Ba2Au2Zn intermetallic [C2/m], (001) in-plane biaxial strain of +1.6% by DFT-PBEsol => calculated E_gap 0.00 eV
AgSnSb [P3m1], +1% biaxial strain in the (0001) plane by hybrid DFT (HSE06) => calculated E_gap 0.00 eV
GeTe [Pm-3m] by hybrid DFT (HSE06) => calculated E_gap 0.00 eV [lab value: GeTe (distorted rock salt, R3m): band gap = 0.6 eV]
SnGeSb [P-3m1] by hybrid DFT (HSE06) => calculated E_gap 0.00 eV
ZnIn3AsSe4 [P1] by PBE0 => calculated E_gap 2.33 eV
Cs2CaZn2S4 (cesium calcium zinc sulfide) [C2/m], -1% strain applied along the [010] axis by DSH+SOC => calculated E_gap 4.49 eV
C3H5NS2 [P-1], 4.5 GPa by DFT (r2SCAN) => calculated E_gap 2.70 eV
GaB2NSb2 [P3m1] by hybrid DFT (HSE06) => calculated E_gap 0.00 eV
ScIr2Al [Fm-3m] by mBEEF => calculated E_gap 0.00 eV
Cs3RhClF5 [Cm] by r2SCAN+SOC => calculated E_gap 2.38 eV
In4HgTe3 (indium mercury telluride) [P2/c] by hybrid DFT (HSE06) => calculated E_gap 0.00 eV
Cu2In3Bi intermetallic [Fmm2] by WC => calculated E_gap 0.00 eV
SnPb4Se5 (tin lead selenide) [R-3m], uniaxial ε_[1-100] = +2.4%, ε⊥ = 0 by hybrid DFT (HSE06) => calculated E_gap 0.49 eV
tin monosulfide [P-6m2] by DFT (r2SCAN) => calculated E_gap 0.00 eV [lab value: SnS (α, herzenbergite): band gap = 1.1 eV (bulk)]
IrGe2 (iridium germanide) [C2/m] by revTPSS => calculated E_gap 0.00 eV
Cu2NiSnO4 (copper nickel tin oxide) [P2/m], magnetic ordering: 90° spiral by DFT (r2SCAN) (remark: doubtful: the k-points may have missed a band edge, or a crossing of bands) => calculated E_gap 0.95 eV
Hf4TiSe5Te5 [P3m1], -0.75% strain applied along the [1-100] axis by hybrid DFT (HSE06) => calculated E_gap 0.00 eV
γ-selenium dioxide, (001) in-plane biaxial strain of -2% by HSEsol => calculated E_gap 5.14 eV
Bi2Se2Te [R3m], +2% biaxial strain in the (0001) plane by PBE0 => calculated E_gap 1.16 eV [lab value: unstrained Bi2Se2Te (alloy, R-3m): band gap = 0.25 eV (ARPES at 10-80 K)]
Fe4CoPd3B4 (iron cobalt palladium boride) [Amm2], at the lattice parameters of Fe4CoNi3B4 by DFT (r2SCAN) => calculated E_gap 0.00 eV
Ge [P43212], -0.5% biaxial strain in the (001) plane by hybrid DFT (HSE06) => calculated E_gap 1.04 eV
SrRuCuZn intermetallic [R3m] by hybrid DFT (HSE06) => calculated E_gap 0.00 eV
Ta5Mn4Ni [P4/mmm] by optB86b-vdW => calculated E_gap 0.00 eV
HfScIr2 intermetallic [P4/mmm] by DFT (r2SCAN) => calculated E_gap 0.00 eV